Simulation summary

formula; symmetry; system; lab value; method; result
Hf₄NiGe₄(021) surface; Pnma, orthorhombic; non-spin-polarized; -; DFT (PBEsol); vacuum work function 4.0 eV
Sc₄ZrN₄; I4/m, tetragonal; -; -; DFT (PBEsol); "shear modulus 127 GPa; modulus of elasticity 308 GPa"
wolframite-type manganese molybdate(010) surface; -; -; -; r²SCAN+U; ionization energy 6.1 eV
Sr₂Ga₂O₅; Pbca, orthorhombic; Alᵢ defect; -; the study of a defect (r²SCAN, against HSE06's band edges); "defect formation energy at mid-gap under the most favorable growth conditions 1.00 eV; interstitial E_f at EF = Eg/2 (elemental chemical potential) -2.04 eV"
CaTi₂O₄; Cmcm, orthorhombic; -; -; DFT (r2SCAN); bulk modulus B 195 GPa
ilmenite NaBiO3; R-3; -; -; DFT (r2SCAN); "energy separation to the next conduction band at the CBM 2.48 eV; closest approach in energy of the top valence band to the next lower band around the VBM 0.00 eV; mh* along the lightest direction 10.38 m_e; highest hole effective mass in any crystal direction 17.05 m_e; abs(Ev↑ − Ev↓) 0.00 eV; VB1–VB2 splitting at the VBM 0.12 eV"
Th2Ni5Rh5; Pmmm; (120) surface; -; the study of adsorption in HSE06+D4 (starting from r²SCAN's structures); "energy of adsorption of oxygen from D4-corrected HSE06 -0.71 eV; energy of adsorption of nitrogen from D4-corrected HSE06 -1.07 eV; E_ads(N) − E_ads(O) (HSE06+D4) -0.36 eV"
Mg2MnPd5; Pbam; -; -; DFT (r2SCAN); volume per atom 15 Å³/atom
Cd₂GaPN₄; I-4, tetragonal; -; -; hybrid DFT (HSE06); volume per atom 12 Å³/atom
ZrPdAl₂(010) surface; Cmcm, orthorhombic; -; -; DFT (r2SCAN); surface formation energy 1.6 J m⁻²
rubidium lanthanum tungstate; C2/m, monoclinic; -; -; hybrid DFT (HSE06); calculated band gap Eg 5.2 eV
ordered Bi₂Te₁.₅S₁.₅; R3m, rhombohedral; start: r²SCAN; Bi2Te1.5S1.5 (alloy, R-3m): band gap 0.2 eV (ARPES at 10-80 K); GW (G0W0@r²SCAN); calculated band gap Eg 0.8 eV